Computed values

At the DFT (r2SCAN) level, orthorhombic Zr2Ge3 (Pmmn) shows a modulus of rigidity (G) of 76 GPa and an elastic modulus of 190 GPa.
According to DFT (r2SCAN), Ti4SnSb3 (P63/mmc) (remark: the magnetic order is undecided) has a magnetic moment per atom of 0.00 Bohr magnetons per atom.
According to DFT (r2SCAN), trigonal MgCa5O6 (P-3m1) has a formation energy of -3.14 eV atom⁻¹.
At the DFT (LDA) level, tetragonal BiLaO (P4/nmm) (compare: mixture) shows a theoretical LDA band gap of 0.00 eV.
According to r²SCANh, monoclinic BeCsSiH5 (C2/m) has a theoretical energy gap of 4.21 eV.
At the r²SCAN+rVV10 level, triclinic Li3As4O12 (P-1) shows a theoretical energy gap of 3.15 eV.
At the r²SCAN+rVV10 level, Zn4SeS3 (P3m1) shows a modulus of rigidity (G) of 33 GPa and an elastic modulus of 87 GPa.
At the r²SCAN+U level, triclinic MoV7Ba16F48 (P-1) shows a modulus of rigidity (G) of 17 GPa and an elastic modulus of 44 GPa.
At the DFT (r2SCAN) level, the (111) surface of LiAl16Te8S16 (Cm) (remark: perhaps lowered by a distortion) shows a surface energy per unit area of 0.48 J/m^2.
At the DFT (r2SCAN) level, monoclinic Ta3Ba3O10 (C2/m) (spin-restricted) shows a cell volume per atom of 14.9 Å³ per atom.
According to hybrid DFT (HSE06), fergusonite LaNbO4 (C2/c) has a theoretical energy gap of 5.34 eV. When LaNbO4 (C2/c) is measured, the band gap is 4.35 eV (monoclinic fergusonite, powder, UV-vis diffuse reflectance).
At the DFT (PBEsol) level, cubic Al3Y2La3O12(1 1 0) (Ia-3d) shows an ionization energy of 4.04 eV.
At the DFT (r2SCAN) level, orthorhombic GeSi2O6 (Pbcn) shows a magnetic moment per atom of 0.00 Bohr magnetons per atom.
At the hybrid DFT (HSE06) level, SrBeI4 (P21/c) shows a theoretical smallest direct band-gap energy Eg,dir of 4.69 eV and a theoretical Eg (with SOC) of 4.27 eV.
At the r²SCAN+rVV10 level, calcite-type barium carbonate shows a formation energy of -2.40 eV atom⁻¹. In experiments on BaCO3 (Pnma), the formation enthalpy is -1213 kJ/mol (298 K).
At the DFT (PBEsol) level, trigonal NbAlTe2 (P-3m1) shows a formation energy of -0.12 eV atom⁻¹.
According to r²SCAN+U+rVV10, triclinic Mo4Ni3O15 (P-1) has a modulus of rigidity (G) of 40 GPa and an elastic modulus of 108 GPa.
According to DFT (r2SCAN), tetragonal ordered Ta0.4Nb0.6Re (P4/mmm) has a formation energy of -0.42 eV atom⁻¹.
At the r²SCAN+rVV10 level, K2ZnZrSe3S (Cm) shows a bulk modulus B of 41 GPa.
According to DFT (r2SCAN), hexagonal SnPd6Si2(11-21) (P-6) (remark: on the PdSi side of (11−21), nearest to Pd and Si) has a CO2 dissociation barrier starting from the gas-phase molecule at the r2SCAN level of 0.50 eV.
At the DFT (PBEsol) level, cubic Pd2Rb (Fd-3m) shows a density of 8.11 g/cm^3, an E_compound − E_competing phases of 129 meV/atom and an electronic DOS g(EF) of 0.64 per eV per atom.
At the DFT (r2SCAN) level, cubic Li3SbO4 (lithium orthoantimonate) (I-43m) shows a cell volume per atom of 9.4 Å³ per atom. Experiment gives Li3SbO4 (P2/c) a volume of 9.49 Å³/atom (293 K, diffraction).
At the DFT (r2SCAN) level, tetragonal Ti6Ba4O13N (I4/mmm) shows a magnetic moment per atom of 0.00 Bohr magnetons per atom.
According to r²SCAN+rVV10, orthorhombic AlGaCuLiS4 (P2221) has a modulus of rigidity (G) of 31 GPa and an elastic modulus of 82 GPa.
According to hybrid DFT (HSE06), rhombohedral RhAg3S3 (R-3c) has a cell volume per atom of 21.1 Å³ per atom.
At the hybrid DFT (HSE06) level, monoclinic HfAlLi3O5 (Cm) shows a theoretical smallest direct band-gap energy Eg,dir of 7.05 eV.
At the DFT (r2SCAN) level, Nb5P4 (I4/m) shows a magnetic moment per atom of 0.00 Bohr magnetons per atom.
According to r²SCAN+rVV10, monoclinic ordered InSb0.2As0.4P0.4 (C2) has a formation energy of -0.31 eV atom⁻¹.
At the DFT (r2SCAN) level, monoclinic Na3In2P3O12 (C2/c) shows a density of 4.04 g/cm^3, an E_compound − E_competing phases of -20 meV/atom and an E_coh of 4.97 eV atom⁻¹. As measured, it has a density of 4.048 g/cm³ (monoclinic, X-ray density).
At the r²SCAN+rVV10 level, orthorhombic AlBe2SbTe2 (Cmc21) shows a modulus of rigidity (G) of 37 GPa and an elastic modulus of 92 GPa.
At the DFT (r2SCAN) level, rhombohedral PtNi3Mg2(11-20) (R-3m) shows a surface energy per unit area of 1.78 J/m^2.
At the DFT (r2SCAN) level, Ba2La2Si2O9 (P21/c) shows a density of 5.04 g/cm^3, an E_compound − E_competing phases of 29 meV/atom and an E_coh of 6.53 eV atom⁻¹.